First-principles data

Q: What does DFT-r2SCAN give for the (110) surface of Fe5O8 in C2/m (14.3 Å film)?
A: The work function is 5.69 eV.

Task: estimate the DFT-r2SCAN result for substitutional lithium on the nickel site (Li_Ni) (site 3 of 3) in FeNi6 in I4/mmm, #139 (16.7% Li doping).
Answer: mean density of states in a window of roughly ±0.4 eV centred on EF 0.881 states/eV per atom, spin polarization around the Fermi energy -67.33 %, total spin magnetic moment of the cell 5.907 Bohr magnetons and largest local spin magnetic moment μ_spin 2.875 Bohr magnetons

Task: estimate the SG4 result for neutral interstitial oxygen (O_i) in Ca2La4As3N2 in I4/mmm, #139 (supercell size: 33 atoms).
Answer: mean density of states in a window of roughly ±0.4 eV centred on EF 0.148 states/eV per atom

Task: estimate the DFT (LDA) result for a (100)-oriented TiCu4 surface in Pnma, #62 (6.7 Å thick film) (remark: doubtful: it includes the strain energy of another functional's geometry).
Answer: surface energy γ 2.27 J/m^2

Task: estimate the N12 result for substitutional aluminum on the zinc site (Al_Zn) in NbPt9Zn2 in P4/mmm, #123 (on 1 of 4 sublattice sites).
Answer: mean density of states in a window of roughly ±0.4 eV centred on EF 0.587 states/eV per atom

Task: estimate the DFT-PBEsol result for Nb3Au in Pm-3n, #223.
Answer: V/N 17.3 Å³/atom
In experiments on it, the volume is 17.56 Å³/atom (diffraction).

Task: estimate the WC result for substitutional zinc on the cadmium site (Zn_Cd) (site 1 of 2) in ordered Mg0.25Cd0.75Te in Amm2, #38 (on 1 of 12 sublattice sites).
Answer: energy of substitution 0.09 eV

Task: estimate the DFT-r2SCAN result for a (110)-oriented MoNiB2 surface in P2_1/m, #11 (11.6 Å thick film).
Answer: surface energy γ 2.74 J/m^2

Q: What does DFT-r2SCAN give for O substituting for N (site 3 of 8) in Ga5Al3N8 in R3m (4.17% O)?
A: The calculated max. energy gap near EF is 2.057 eV and the calculated E_LUMO − E_HOMO is 0.000 eV.

Q: What does r²SCAN+SOC give for a (0001)-oriented Pt4B surface in R-3m, #166 (21.0 Å thick film) (remark: doubtful: it includes the strain energy of another functional's geometry)?
A: The surface energy γ is 1.37 J/m^2.

Q: What does DFT-r2SCAN give for Ca substituting for K in KLaO2 in P63/mmc (1 in 8)?
A: The lattice parameter a is 3.694 Å, the c-axis length is 12.30 Å, the ⟨dNN⟩ (dopant site, 6-fold coordination) is 2.584 Å and the ΔV_atom/V_atom is -2.659 %.

Task: estimate the DFT-HSE06 result for substitutional zinc on the copper site (Zn_Cu) in Ag2CuPTe4 in I-4, #82 (on 1 of 4 sublattice sites) (remark: doubtful: a missing or small moment may come from starting with too little spin, or none).
Answer: calculated E_LUMO − E_HOMO 0.000 eV

Q: What does DFT-PBEsol give for the (101) surface of Tl2MnCl2Br4 in I4/mmm (11.4 Å film)?
A: The calculated energy band gap is 0.79 eV.

Q: What does TASK give for RaPo in Fm-3m, #225?
A: The calculated min. direct gap is 3.522 eV.

Task: estimate the DFT-PBEsol result for a neutral missing oxygen atom (Va_O) (3-fold site) in BaVS2O8 in R-3, #148 (36-atom cell, μi = μi(pure element)).
Answer: E_f 2.88 eV

Q: What does mBEEF give for MgLaCuP2 in P3m1, #156?
A: The electron effective mass is 0.58 m₀.